First-principles data

Within DFT (PBEsol), calcite-type GaBO3 (remark: doubtful) is found to have a reciprocal of the direction-averaged inverse hole effective mass of 1.374 m_0.
Within PET-MAD-S 1.6+D3(BJ) (machine-learned potential), BaCaNCl in R3m is found to have a c44 of 30.93 GPa, a highest Γ-point phonon frequency of the simulation cell of 405.1 cm-1, a νH of 0.257, a longitudinal acoustic velocity (polycrystalline average) of 4.689 km/s, an aggregate shear-wave velocity VS of 2.680 km/s and a θD from the mean sound velocity of 313.5 K.
ordered Sn0.125Ge0.125Si0.75 in P3m1, no. 156 ((3+3) SL) was studied in DFT-LDA, where its volume per atom equals 21.3 Å^3/atom.
HfTiO4 in Cmmm (1 + 1 superlattice) was studied in MACE-MPA-0 (machine-learned potential), where its volume per atom equals 11.7 Å^3/atom.
Within rev-vdW-DF2, WMoSe2TeS in P3m1, no. 156 ((1+1) SL) is found to have a volume per atom of 21.0 Å^3/atom.
Within HSE06 hybrid DFT, ScInAlN3 in I4mm is found to have a computed band-gap energy of 1.96 eV.
As measured, HfFe2 (Fd-3m) has a net moment of 1.12 μB/atom (at 4.2 K). cubic Laves phase HfFe2 was studied in DFT (PBE), where its magnetic moment per atom equals 1.07 Bohr magnetons per atom.
LaGdPt2Bi2 in P-4m2, no. 115 ((1+1) SL) was studied in PET-OMat-S (machine-learned potential), where its isotropic shear modulus μ (Hill approximation) equals 36.12 GPa, its VRH Young's modulus equals 94.47 GPa, its νH equals 0.308, its longitudinal acoustic velocity (polycrystalline average) equals 3.398 km/s, its aggregate shear-wave velocity VS equals 1.791 km/s and its θD from the mean sound velocity equals 198.4 K.
YNbO4 in P2/c, no. 13 was studied in DFT (PBEsol), where its mean separation ⟨d⟩ between niobium and its 4 closest neighbors equals 1.912 Å.
Within DFT (PBEsol), PdRuCo8 in P2/m (1 + 1 superlattice) is found to have a volume per atom of 11.2 Å^3/atom.
NbW in Pm-3m, no. 221 ((1+1) SL) was studied in DFT (PBE), where its volume per atom equals 17.0 Å^3/atom.
As measured, ZrFe2 (Fd-3m) has an ordered moment of 1.56 μB (MgCu2 type, for Fe). C15 ZrFe2 in Fd-3m was studied in DFT (PBE), where its D(E) averaged from about 0.4 eV below to about 0.4 eV above EF equals 0.889 states/eV per atom, its near-EF spin polarization equals -14.30 % and its maximum local spin moment equals 1.823 Bohr magnetons.
Within DFT-LDA, a sheet of Sb2Se2Te (two layers, turned 180°, Se over Se) is found to have a valence band maximum below the vacuum level of 5.45 eV.
Within DFT-LDA, V6NiSi in P-4m2 (2 + 2 superlattice) (remark: doubtful: it includes the strain energy of another functional's geometry) is found to have a heat of formation of -0.35 eV per atom.
Within SevenNet-0 (machine-learned potential), IrNi2Cu3 in P3m1, no. 156 is found to have a heat of formation of 0.07 eV per atom.
Cr2RhCo in Fm-3m, no. 225 was studied in DFT-LDA, where its magnetic moment per atom equals 1.42 Bohr magnetons per atom.
An isolated sheet of WSe2 (bilayer, one layer rotated by 180°, Se at the hollow site) was studied in PW91, where its valence band maximum below the vacuum level equals 5.07 eV.
Within Stillinger-Weber (force field), ZnHgSTe in P3m1 is found to have a volume per atom of 26.6 Å^3/atom.
Within DFT-LDA, YInN2 in R-3m, no. 166 is found to have a heat of formation of -1.07 eV per atom.
Within DFT (PBE), rock-salt ZrN in Fm-3m is found to have a D(E) averaged from about 0.4 eV below to about 0.4 eV above EF of 0.334 states/eV per atom.
An isolated sheet of InGaSeTe (parallel bilayer, Se-on-Te stacking) was studied in r2SCAN+rVV10, where its computed band-gap energy equals 1.54 eV.
Within SCAN, CoPdNi in P3m1, no. 156 is found to have a magnetic moment per atom of 0.99 Bohr magnetons per atom.
Within rSCAN, VCo2Sn in Fm-3m is found to have a maximum local spin moment of 1.159 Bohr magnetons.
ordered Zr0.5Ti0.5N in C2/m, no. 12 was studied in DFT-LDA, where its D(E) averaged from about 0.4 eV below to about 0.4 eV above EF equals 0.382 states/eV per atom.